Simulation summary

HSE gives Sr2DyMoO6 (P21/c) (remark: 4f moments left out; the magnetic order is undecided) a maximum local moment m_max of 0.51 Bohr magnetons, a magnetic polarization J of 0.08 T and an E(lowest non-FM order) − E(FM) of 0.0 meV per magnetic atom. r²SCAN gives the (130) surface of BaPd5P3 (Cmcm) an E_surf of 0.86 J m-2. r2SCAN+U gives CaV3O8 (C2/m) (remark: the magnetic order is undecided) a maximum local moment m_max of 0.78 Bohr magnetons, a magnetic polarization J of 0.07 T and an E(lowest non-FM order) − E(FM) of 0.0 meV per magnetic atom. r²SCAN predicts that BaYCd4 (P6/mmm) has a formation enthalpy of -0.39 eV per atom. r²SCAN predicts that Cu2HgSiSe4 (Pmn21) has an electron-phonon coupling strength calculated with r2SCAN at a hole concentration of 0.05 per atom of 0.158, an Allen–Dynes log-average phonon frequency (0.05 holes/atom, r2SCAN) of 10.6 meV, a r2SCAN-based critical temperature for superconductivity in anisotropic theory under p-type doping of 0.05 holes per atom of 0.0 K and a superconducting critical temperature Tc at a hole concentration of 0.05 per atom in r2SCAN of 0.0 K. r²SCAN predicts that AlB2-type chromium diboride has a G of 198 GPa and a Young's modulus of 460 GPa. When it is measured, the shear modulus is 175 GPa (single crystal, 300 K, rectangular parallelepiped resonance) and the Young's modulus is 540 GPa. r2SCAN+U gives the (10-1) face of copper(II) metavanadate (CuV2O6) (P-1) an E_surf of 0.45 J m-2. r²SCAN predicts that rhombohedral trinickel carbide has an atomic volume of 9.6 Å³/atom. r²SCAN predicts that CaPdSi (P21/c) has a mass density of 4.93 g/cm³, a decomposition energy (negative if stable) of 7 meV per atom, an E_coh of 4.44 eV per atom and a density of states at the Fermi level of 0.37 per eV per atom. r²SCAN predicts that defect chalcopyrite manganese gallium sulfide has a computed band gap of 2.54 eV. Measurements on it find a band gap of 3.75 eV (single crystal, along c, spectroscopic ellipsometry). r²SCAN predicts that Li4Ca3Si2N6 (C2/m) has a G of 78 GPa and a Young's modulus of 188 GPa. r²SCAN predicts that Mg2Al2S5 (P-3m1) has an ion-clamped dielectric constant (r²SCAN) of 4.46.